First-principles data

Calculations on ordered Ba0.5Sr0.5 (#65) with WC yield a near-Fermi-level density of states (DOS, window half-width ≈ 0.2 eV) of 0.912 states/eV per atom, an average band velocity magnitude at EF of 3.718 10⁵ m/s, an orientationally averaged unscreened plasma frequency of 2.787 eV and an orientation-averaged ρλ product of 27.77 10⁻¹⁶ Ω m².
Calculations on TiSi3C4 (Amm2) with DFT-LDA (remark: doubtful: it includes the strain energy of another functional's geometry) yield an E_form of -0.13 eV atom⁻¹.
Calculations on ordered AlAs0.2Sb0.8 (#44) with DFT (PBEsol) yield an E_form of -0.16 eV atom⁻¹.
With rMS-RPBEl, we obtain for TaTiSi4 (Cm) a near-Fermi-level density of states (DOS, window half-width ≈ 0.2 eV) of 0.418 states/eV per atom.
With DFT-LDA, we obtain for BaLaRh2Ge2 (#99) (remark: doubtful: it includes the strain energy of another functional's geometry) an E_form of -0.74 eV atom⁻¹.
Calculations on Ga2Al2N3As (Cm) with hybrid DFT (HSE06) yield a near-Fermi-level density of states (DOS, window half-width ≈ 0.2 eV) of 0.036 states/eV per atom.
Calculations on ZnMoN2 (P63/mmc) (+0.75% biaxial strain in the (10-10) plane) with DFT-LDA yield an elastic strain energy of 1.847 meV/atom and a ⟨σ∥⟩ (tension positive) of 4.068 GPa.
With DFT (PBEsol), we obtain for Mn2Ge (#194) (+1% biaxial strain in the (0001) plane) a lowest optical-branch frequency at the BZ center (negative for an imaginary mode) of 34.72 1/cm.
Calculations on NbFe4 (#139) with DFT (r2SCAN) yield an E_form of 0.04 eV atom⁻¹.
Calculations on cubic zinc telluride with DFT-LDA yield a volume of 26.7 Å^3/atom. Measurements on it find a volume of 28.22 Å³/atom (diffraction).
With vdW-DF-C09, we obtain for Zr3W (#71) a volume of 20.3 Å^3/atom.
With DFT (r2SCAN), we obtain for Ga2SiSe (I-42d) (on the lattice of Ga2SiTe) an average nearest-neighbor distance of 2.512 Å and a mean distance d_avg of the 4 nearest atoms from the Se site of 2.666 Å.
With DFT (r2SCAN), we obtain for YTi2TaO8 (#119) a volume of 12.4 Å^3/atom.
With DFT (r2SCAN), we obtain for ordered SrRu2Si1.5Ge0.5 (#38) (at 10 GPa) a longest Ru–X distance (X = first-shell neighbor) of 2.419 Å and a volumetric strain of -9.075 %.
Calculations on wolframite-type GaTaO4 (P2/c) (+1% uniaxial strain along [100]) with DFT (r2SCAN) yield a volume of 10.6 Å^3/atom.
With TM, we obtain for Ba3InO (#221) a near-Fermi-level density of states (DOS, window half-width ≈ 0.4 eV) of 0.800 states/eV per atom.
With DFT (PBEsol), we obtain for zirconium monophosphide (#160) a calculated band-gap energy of 0.00 eV.
With DFT (r2SCAN), we obtain for BaScCu2Si2 (P-3m1) a ρ(300 K) of 29.8 μΩ cm.
Calculations on ScZr2N3 (#71) with BEEF-vdW (remark: doubtful: it includes the strain energy of another functional's geometry) yield an E_form of -1.79 eV atom⁻¹.
Calculations on AuIn2 (#140) with TM yield a near-Fermi-level density of states (DOS, window half-width ≈ 0.2 eV) of 0.368 states/eV per atom.
Calculations on BaPt2Zn4 (#139) with MACE-MPA-0 (machine-learned potential) yield an elastic tensor component C44 of 19.12 GPa, a Hill-averaged Poisson ratio of 0.360, a longitudinal wave speed cL in a polycrystal of 3.528 km/s, an aggregate shear-wave velocity VS of 1.652 km/s and an elastic-constant Debye temperature TD of 210.1 K.
With optB86b-vdW, we obtain for InGeTe2 (#166) a near-Fermi-level density of states (DOS, window half-width ≈ 0.2 eV) of 0.438 states/eV per atom and an average band velocity magnitude at EF of 7.112 10⁵ m/s.
Calculations on BaSrCuGa (#160) with DFT (r2SCAN) yield a calculated density of 4.135 g/cm^3, an average nearest-neighbor distance of 2.931 Å, a lattice parameter a of 4.420 Å, a lattice parameter c of 25.51 Å and a mean distance d_avg of the 3 nearest atoms from the Cu site of 2.552 Å.
Calculations on SrCrGe (P4/nmm) with PBEsol+SOC (remark: not the ground state) yield a net magnetization of 0.98 Bohr magnetons per atom.
Calculations on ordered Mg0.25Cd0.75Se0.25Te0.5S0.25 (#6) with HISS yield a calculated band-gap energy of 1.58 eV.
Calculations on RaMgPH (#156) (+1% biaxial strain in the (0001) plane) with hybrid DFT (HSE06) yield a calculated direct band gap of 3.030 eV, an elastic strain energy of 1.657 meV/atom and a ⟨σ∥⟩ (tension positive) of 1.099 GPa.
Calculations on BaTaN2 (#166) with DFT (PBEsol) yield an elastic tensor component C13 of 95.43 GPa, an elastic tensor component C33 of 350.8 GPa, an elastic tensor component C44 of 118.7 GPa, a Hill-averaged Poisson ratio of 0.221, a longitudinal wave speed cL in a polycrystal of 5.813 km/s and an aggregate shear-wave velocity VS of 3.479 km/s.
Calculations on ordered TiNb0.5Ta1.5N3 (#146) with DFT (PBEsol) yield a near-Fermi-level density of states (DOS, window half-width ≈ 0.4 eV) of 0.392 states/eV per atom, a Hill-averaged shear modulus GH of 231.0 GPa, a Hill-averaged Young's modulus of 559.8 GPa, an elastic tensor component C11 of 572.5 GPa, an elastic tensor component C12 of 168.5 GPa and an elastic tensor component C13 of 172.6 GPa.
Calculations on RbAcTe2 (#194) with MVS yield a calculated band-gap energy of 2.64 eV.
Calculations on HfMnIrRh (#216) with hybrid DFT (HSE06) yield a calculated band-gap energy of 0.00 eV.
With hybrid DFT (HSE06), we obtain for NbIrSn (#216) (+0.8% biaxial strain in the (001) plane) a calculated band-gap energy of 1.29 eV.
With DFT (r2SCAN), we obtain for Rb2SnMg2Te4 (#12) (remark: doubtful) a me* of 0.42 m_e.